DFT results

r2SCAN+rVV10 gives RaSe2 (C2/c) a computed Eg of 1.14 eV.

r²SCAN gives Ca2Mg2Al15 (R-3m) a computed Eg of 0.00 eV.

HSE gives Zr2RuPtBi2 (I-42d) a computed Eg of 1.18 eV.

r2SCAN+U gives β-triuranium octaoxide a computed Eg of 1.55 eV. Experimentally, U3O8 (Amm2) has a band gap of 1.89 eV (film, UV-vis spectroscopy).